Computed values

With DFT (r2SCAN), we obtain for alpha-magnesium sulfate a longest distance from S to its first shell of neighbours of 1.496 Å.
With WC, we obtain for ordered Mg$_{0.75}$Zn$_{0.25}$O [P$\bar{4}$3m] (at 4 gigapascals) a volume of 12 Å³/atom.
With v2-sregTM, we obtain for AgK₂RbO₂ [I4/mmm] a hole mass (harmonic mean over directions) of 2.270 m_e.
With DFT (r2SCAN), we obtain for intermetallic Pt$_{5}$Cd [C2/m] (lattice parameters set to Pt$_{5}$Zn values) (remark: without LO-TO splitting) a top optical phonon of 225 cm-1.
Calculations on intermetallic Mg$_{3}$IrAu$_{2}$ [P4/mmm] with hybrid DFT (HSE06) (remark: without LO-TO splitting) yield a top optical phonon of 332 cm-1.
With hybrid DFT (HSE06), we obtain for platinum rhodium boride (PtRhB$_{2}$) [I$\bar{4}$m2] (at 3 gigapascals) a volume of 13 Å³/atom.
With DFT (r2SCAN), we obtain for NbFePt2 [P4/mmm] a lowest optical phonon at the zone centre (negative if imaginary) of 72.76 cm⁻¹.
With DFT (LDA), we obtain for Ba3CaTe4 [Cmmm] an energy of formation of -1.7 eV/atom.
Calculations on AgMgZnGaS$_{4}$ [I$\bar{4}$] with DFT (LDA) yield a mean electron mass of 0.18 m_e.
In the lab, SnO2 (P42/mnm) shows a = 4.737, c = 3.201 Å (diffraction) and a density of 6.85 g/cm³ (rutile). With hybrid DFT (HSE06), we obtain for tetragonal rutile tin dioxide a lattice constant a of 4.755 Å, a lattice constant c of 3.188 Å, a density of 6.942 g/cm³, a mean distance to the nearest neighbour of 2.059 Å, a shortest distance from Sn to its first shell of neighbours of 2.059 Å and a longest distance from Sn to its first shell of neighbours of 2.060 Å.
With rev-vdW-DF2, we obtain for ordered GeSe$_{0.5}$Te$_{0.5}$ [R3m] an elastic constant C33 of 35.71 GPa, an elastic constant C44 of 9.93 GPa and a Poisson's ratio (Hill average) of 0.304.
Calculations on GePtO$_{4}$ [Cmmm] with DFT (PBEsol) yield a volume of 10 Å³/atom.
Calculations on YRu$_{2}$SiP [I4mm] with hybrid DFT (HSE06) yield a lowest optical phonon at the zone centre (negative if imaginary) of 147.1 cm⁻¹.
Calculations on half-Heusler HfPtGe (+3.6% [001] uniaxial strain) with DFT (r2SCAN) (remark: without LO-TO splitting) yield a top optical phonon of 182 cm-1.
With BLYP, we obtain for ordered In$_{0.5}$Ga$_{0.5}$Bi [P$\bar{4}$m2] (lattice parameters set to InGaSb$_{2}$ values) a density of states within about 0.2 eV of the Fermi level of 0.126 states/eV per atom.
Calculations on In2Ga2AsP2Sb [P2] (+2% biaxial strain in the (100) plane, other dimensions held) with MACE-MPA-0 (machine-learned potential) (remark: without LO-TO splitting) yield a top optical phonon of 293 cm-1.
Calculations on ordered Hf$_{0.5}$Zr$_{0.5}$Zn [P4/mmm] with PET-OMAD-S (machine-learned potential) yield a lowest optical phonon at the zone centre (negative if imaginary) of 113.3 cm⁻¹.
With PET-MAD-S 1.6 (machine-learned potential), we obtain for rubidium zinc bismuth fluoride (RbZnBiF$_{6}$) [P312] a lowest optical phonon at the zone centre (negative if imaginary) of -57.21 cm⁻¹.
Calculations on RbAsS₂ [Cc] with DFT (LDA) yield an elastic Debye temperature of 145.4 K.
With PET-MAD-S 1.6 (machine-learned potential), we obtain for LiTiNO [P$\bar{6}$m2] (remark: without LO-TO splitting) a top optical phonon of 622 cm-1.
Calculations on GaGeTe [C2/m] with r2SCAN+rVV10 yield a volume of 28 Å³/atom.
With DFT (r2SCAN), we obtain for intermetallic Mg$_{2}$LaZn$_{3}$ [P6/mmm] a density of states within about 0.2 eV of the Fermi level of 0.409 states/eV per atom, a Drude plasma energy (mean over directions) of 4.315 eV, a Drude plasma energy (in the basal plane) of 4.044 eV, a Drude plasma energy (along c) of 4.812 eV, a resistivity times mean free path, ρλ (mean over directions) of 16.45 10⁻¹⁶ Ω m² and a resistivity times mean free path, ρλ (in the basal plane) of 18.96 10⁻¹⁶ Ω m².
Calculations on intermetallic MnFe$_{2}$Ni$_{3}$ [P4/mmm] with PET-OMat-S (machine-learned potential) (remark: doubtful: the cell is unstable against strain in DFT) yield an elastic constant C11 of 133.3 GPa, an elastic constant C12 of 194.7 GPa, an elastic constant C13 of 102.9 GPa, an elastic constant C33 of 253.8 GPa and an elastic constant C44 of 87.45 GPa.
With DFT (LDA), we obtain for AsSBr [P-1] (at 2 GPa) a lowest optical phonon at the zone centre (negative if imaginary) of 80.24 cm⁻¹.